DFT results

magnesium silicon nitride (P3m1)
functional: PBE
min. optical phonon freq. at Γ (imag. as negative): 207.8 1/cm

intermetallic BaTl$_{2}$ (P6$_{3}$/mmc), (0001) in-plane biaxial strain of +0.5%
functional: MACE-MPA-0 (machine-learned potential)
volume: 35.5 Å³ per atom

Cd3HgZn2S6 (Cm), +1.2% uniaxial strain along [100]
functional: RPBE
hole conductivity effective mass (directional harmonic mean): 0.394 m₀

AlAs$_{4}$B$_{3}$ (C2/m)
functional: rVV10
formation enthalpy: 0.29 eV atom⁻¹

Pb$_{2}$TiRuO$_{6}$ (lead titanium ruthenium oxide) (Fm$\bar{3}$m)
functional: SevenNet-0 (machine-learned potential)
formation enthalpy: -1.64 eV atom⁻¹

AsGa$_{4}$PSb$_{2}$ (P1), uniaxial [100] strain of +2.25%, laterally clamped
functional: PBE
strain-induced change in total energy: 3.983 meV per atom
uniaxial tensile stress (negative in compression): 2.276 GPa

iron (I4/mmm)
functional: LDA (VWN)
theoretical E$_{gap}$: 0.00 eV
experiment: Fe (Im-3m): band gap 0 eV (a metal, no gap)

RbTlSnF$_{6}$ (rubidium thallium tin fluoride) (P3m1)
functional: PBEsol
electron band mass: 1.06 m₀

Sm2Y2ZrFe25 (Cmmm)
functional: PBE
formation enthalpy: -0.03 eV atom⁻¹

B$_{2}$NP (P$\bar{6}$m2)
functional: LDA
min. optical phonon freq. at Γ (imag. as negative): -239.2 1/cm

AlBInN$_{3}$ (P3m1)
functional: r²SCAN
volume: 10.5 Å³ per atom

ordered W$_{0.5}$Mo$_{0.5}$O$_{3}$ (I4/mmm)
functional: MACE-MPA-0 (machine-learned potential)
volume: 14.3 Å³ per atom

intermetallic Co$_{2}$Cu$_{3}$Al$_{2}$ (R3m)
functional: PBEsol
unit-cell parameter a: 2.609 Å
lattice constant c: 42.68 Å
mass density: 7.174 g/cc
mean nearest-neighbor separation: 2.504 Å
min. Co–1NN distance: 2.426 Å
longest Co bond length in the first coordination shell: 2.609 Å

PdIrGe (palladium iridium germanide) (P6$_{3}$/mmc), at p = 16 GPa
functional: PBE
mean density of states in a window of roughly ±0.2 eV centred on E$_{F}$: 0.488 states/eV per atom

klockmannite copper(II) selenide (P6$_{3}$/mmc), (0001) in-plane biaxial strain of +0.75%
functional: r²SCAN
volume: 20.1 Å³ per atom
experiment: unstrained CuSe (P63/mmc): volume 19.31 Å³/atom (diffraction)

Au$_{3}$As (gold arsenide) (Pm$\bar{3}$m)
functional: SCAN
mean density of states in a window of roughly ±0.2 eV centred on E$_{F}$: 0.336 states/eV per atom

AuInS$_{2}$ (gold indium sulfide) (P3m1)
functional: r²SCAN
mean density of states in a window of roughly ±0.2 eV centred on E$_{F}$: 0.167 states/eV per atom
Fermi velocity averaged over the Fermi surface: 3.736 10⁵ m/s

CsRb (P4/mmm)
functional: PW91
volume: 102.3 Å³ per atom

GeSi3O8 (Cmmm)
functional: PBEsol
relative energy E$_{rel}$ (reference: Immm ordering): -2.745 meV per atom

HfZr2TiSi8 (Cm)
functional: PET-MAD-S 1.6 (machine-learned potential)
K$_{0}$: 126 GPa

RhCo4Ag (P-6), +4.5% biaxial strain in the (10-10) plane
functional: RPBE
net spin moment: 1.36 μB/atom

GaIn$_{5}$Se$_{4}$Te$_{2}$ (P3m1), +1.5% strain applied along the [11$\bar{2}$0] axis
functional: PBE+D3(BJ)
average Poisson strain: -0.429 %

GePb3C3Sn (Pm), -2% biaxial strain in the (100) plane
functional: LAK
mean density of states in a window of roughly ±0.2 eV centred on E$_{F}$: 0.162 states/eV per atom

GeO$_{6}$Si$_{2}$ (C2), (001) in-plane biaxial strain of +2%
functional: r²SCAN
remark: doubtful
hole conductivity effective mass (directional harmonic mean): 3.304 m₀

Ta$_{4}$VC$_{5}$ (tantalum vanadium carbide) (C2/m), at p = 9 GPa
functional: r²SCAN
volume: 10.5 Å³ per atom

SnBi$_{4}$Te$_{7}$ (tin bismuth telluride) (P$\bar{3}$m1), (0001) in-plane biaxial strain of +1.2%
functional: rev-vdW-DF2
volume: 34.7 Å³ per atom

Mg$_{3}$SeTe$_{2}$ (P$\bar{3}$m1)
functional: PBEsol
hole conductivity effective mass (directional harmonic mean): 0.313 m₀
shear modulus (VRH average): 35.51 GPa
VRH-averaged elastic modulus E: 87.51 GPa
elastic stiffness constant C$_{11}$: 100.5 GPa
elastic stiffness constant C$_{12}$: 30.77 GPa

MgZnO2 (Pmmn), +2% biaxial strain in the (010) plane, other dimensions held
functional: PBEsol
theoretical E$_{g}$^dir: 2.582 eV
experiment: MgZnO2 (alloy, P63mc): band gap 4.5 eV (film)

BaSrCr$_{2}$O$_{6}$ (barium strontium chromium oxide) (Fm$\bar{3}$m), (001) in-plane biaxial strain of +2%
functional: PBEsol
mean density of states in a window of roughly ±0.2 eV centred on E$_{F}$: 0.725 states/eV per atom
largest on-site spin moment: 1.615 Bohr magnetons
strain-induced change in total energy: 8.133 meV per atom
average in-plane stress (σ$_{xx}$ + σ$_{yy}$)/2 (tensile > 0): 5.744 GPa

HfGeO4 (Cmmm)
functional: WC
volume: 11.1 Å³ per atom
experiment: HfGeO4 (I41/a): volume 10.34 Å³/atom (diffraction)

Li7AgO4 (P-43m)
functional: MACE-MPA-0 (machine-learned potential)
min. optical phonon freq. at Γ (imag. as negative): -50.06 1/cm

In$_{2}$GaAl$_{3}$P$_{6}$ (indium gallium aluminum phosphide) (Cm)
functional: PBE
remark: doubtful
hole conductivity effective mass (directional harmonic mean): 0.281 m₀